[EAM (force field)] intermetallic FeNi2 (I4/mmm): volume per atom = 10 Å3/atom
[GGA-PBEsol] CuIn2SnO6 (copper indium tin oxide) (P-6m2), (0001) in-plane biaxial strain of +1%: volume per atom = 13 Å3/atom
[MACE-MPA-0 (machine-learned potential)] ilmenite-type ZnSnO3 (R-3): volume per atom = 12 Å3/atom
[PBE+D3(BJ)] alpha-CuAlCl4, uniaxially strained by -0.5% along [001]: volume per atom = 24 Å3/atom; vs experimental value: unstrained CuAlCl4 (Pna21): volume = 25.06 Å³/atom (293 K, diffraction)
[GGA-PBEsol] ordered Ni2Ge0.5Si0.5 (R-3m): volume per atom = 13 Å3/atom
[PBE+D3(BJ)] NbMoS3Se (P3m1), uniaxially strained by +0.5% along [1-100]: volume per atom = 19 Å3/atom
[SevenNet-0 (machine-learned potential)] Si3Sb4 (Fd-3m): volume per atom = 26 Å3/atom
[PET-MAD-S 1.6 (machine-learned potential)] MoP (molybdenum phosphide) (P-6m2), (0001) in-plane biaxial strain of +2.4%: volume per atom = 15 Å3/atom; vs experimental value: unstrained MoP (P-6m2): volume = 14.35 Å³/atom (diffraction)
[SevenNet-l3i5+D3(BJ) (machine-learned potential)] Sr2Zr2OSe5 (Amm2): volume per atom = 25 Å3/atom
[MACE-MPA-0 (machine-learned potential)] ordered In0.5Sc0.5B2N3 (P3m1): volume per atom = 9 Å3/atom
[PBE+D3(BJ)] 1T-SnSSe: volume per atom = 24 Å3/atom
[GGA-PBEsol] L12 PdCu3 (Pm-3m), +1% biaxial strain in the (001) plane: volume per atom = 12 Å3/atom; vs experimental value: unstrained PdCu3 (Pm-3m): volume = 12.56 Å³/atom (diffraction)
[rigid-ion Morse (force field)] ordered Ba0.5Sr0.5ZrO3 (Amm2), (001) in-plane biaxial strain of -1% (remark: doubtful): volume per atom = 14 Å3/atom
[r²SCAN] NiWO4 (nickel tungsten oxide) (P2/c), (001) in-plane biaxial strain of -0.75%: volume per atom = 11 Å3/atom; vs experimental value: unstrained NiWO4 (P2/c): volume = 10.65 Å³/atom (diffraction)
[GGA-PBE] Cd3CTe (Pmmm): volume per atom = 24 Å3/atom
[GGA-PBEsol] intermetallic BaAg2In (R-3m): volume per atom = 28 Å3/atom
[GGA-PBEsol] Ni5Ge3 (nickel germanide) (C2/c), uniaxially strained by +2% along [001]: volume per atom = 12 Å3/atom
[PET-OMat-S (machine-learned potential)] WCrB8 (C2/m), +1.6% biaxial strain in the (010) plane: volume per atom = 8 Å3/atom
[PET-MAD-S 1.6 (machine-learned potential)] InAsS2 (P-6m2): volume per atom = 22 Å3/atom
[GGA-PBE] CsInCl2 (Cmcm): volume per atom = 38 Å3/atom
[GGA-PBEsol] VWSi4 (vanadium tungsten silicide) (Cmmm): volume per atom = 13 Å3/atom
[GGA-PBEsol] SnSi4C (P3m1), (0001) in-plane biaxial strain of +1.6%: volume per atom = 19 Å3/atom
[GGA-PBEsol] scheelite-type YVO4: volume per atom = 12 Å3/atom; vs experimental value: YVO4 (I41/amd): volume = 13.28 Å³/atom (diffraction)
[MACE-MPA-0 (machine-learned potential)] Zn2HfSnO6 (zinc hafnium tin oxide) (P21/c): volume per atom = 12 Å3/atom
[CHGNet 0.3.0 (machine-learned potential)] LaCoO3 (lanthanum cobalt oxide) (Imma): volume per atom = 12 Å3/atom; vs experimental value: LaCoO3 (Pm-3m): volume = 11.15 Å³/atom (diffraction)
[GGA-PBEsol] InAlPAs (R3m), -1% biaxial strain in the (0001) plane: volume per atom = 24 Å3/atom
[GGA-PBEsol] HfZr2N3 (hafnium zirconium nitride) (P-6m2): volume per atom = 12 Å3/atom
[LDA] CaNiH3 (Pm-3m): volume per atom = 8 Å3/atom; vs experimental value: volume = 8.96 Å³/atom (diffraction)
[rigid-ion Morse (force field)] cubic BaTiO3, (111) in-plane biaxial strain of +2.4%: volume per atom = 13 Å3/atom; vs experimental value: unstrained BaTiO3 (Pm-3m): volume = 12.87 Å³/atom (diffraction)
[rSCAN] Ti3Nb2N5 (R-3m), at 12 GPa: volume per atom = 10 Å3/atom
[GGA-PBEsol] ordered Hf0.5Zr0.5O2 (P-4m2): volume per atom = 11 Å3/atom
[PET-MAD-S 1.6 (machine-learned potential)] AlAs (aluminum arsenide), at 1 GPa: volume per atom = 23 Å3/atom; vs experimental value: AlAs (F-43m) at ambient pressure: volume = 22.67 Å³/atom (diffraction)